DFT results

Crystal, Space group, System, measured, Functional, Result
SrNi₂As₂, I4/mmm, -1.5% biaxial strain in the (100) plane, -, HSE12s, "near-Fermi-level density of states (DOS, window half-width ≈ 0.2 eV) 0.349 states/eV per atom; elastic strain energy 4.331 meV per atom; mean in-plane normal stress in the tension-positive convention -2.772 GPa"
MgYScPt2, I-4m2, -, -, HISS, "near-Fermi-level density of states (DOS, window half-width ≈ 0.2 eV) 0.495 states/eV per atom"
LaZnGa, Ima2, on the lattice of LaZnAl, -, hybrid DFT (HSE06), "near-Fermi-level density of states (DOS, window half-width ≈ 0.2 eV) 0.330 states/eV per atom"
rock-salt hafnium(III) nitride, Fm-3m, +1.8% shear strain between [110] and [001], "HfN (Fm-3m): plasma energy 8.09 eV (film, 295 K, Drude-Lorentz fit to published optical spectra)", DFT (PBEsol), "near-Fermi-level density of states (DOS, window half-width ≈ 0.2 eV) 0.299 states/eV per atom; mean carrier speed at the Fermi energy 10.97 10⁵ m/s; ħω_p (directional average) 9.257 eV; directionally averaged resistivity–mean free path product 6.581 10⁻¹⁶ Ω m²; elastic strain energy 1.291 meV per atom; shearing stress 2.063 GPa"
YLaPdCu, F-43m, -, -, HISS, "near-Fermi-level density of states (DOS, window half-width ≈ 0.2 eV) 0.606 states/eV per atom; mean carrier speed at the Fermi energy 5.335 10⁵ m/s; G_VRH 21.00 GPa; Hill Young's modulus EH 57.24 GPa; elastic tensor component C11 111.7 GPa; elastic tensor component C12 48.35 GPa"
BaCdPb, P6₃/mmc, -, -, DFT-LDA, "near-Fermi-level density of states (DOS, window half-width ≈ 0.2 eV) 0.175 states/eV per atom"
CsInBr₃, Fm-3m, on the lattice of CsInCl3, -, DFT (PBEsol), "near-Fermi-level density of states (DOS, window half-width ≈ 0.2 eV) 0.187 states/eV per atom"
body-centered cubic elemental tantalum, -, +2.25% shear strain between [110] and [001], -, hybrid DFT (HSE06), "near-Fermi-level density of states (DOS, window half-width ≈ 0.2 eV) 1.072 states/eV per atom; mean carrier speed at the Fermi energy 7.063 10⁵ m/s"
AgCuGa₂, I-4m2, -, -, DFT-LDA, "near-Fermi-level density of states (DOS, window half-width ≈ 0.2 eV) 0.336 states/eV per atom; mean carrier speed at the Fermi energy 10.30 10⁵ m/s"
BaPtCuZn, R3m, -, -, hybrid DFT (HSE06), "near-Fermi-level density of states (DOS, window half-width ≈ 0.2 eV) 0.356 states/eV per atom"
MgAgSe₂O₆, C2/m, "+2.4% uniaxial strain along [100], other dimensions held", -, HSE12, "near-Fermi-level density of states (DOS, window half-width ≈ 0.2 eV) 0.141 states/eV per atom; elastic strain energy 1.097 meV per atom; uniaxial normal stress (compression negative) 0.989 GPa"
Zr₃Nb₃Ir₂, R32, -, -, OFR2, "near-Fermi-level density of states (DOS, window half-width ≈ 0.2 eV) 0.803 states/eV per atom"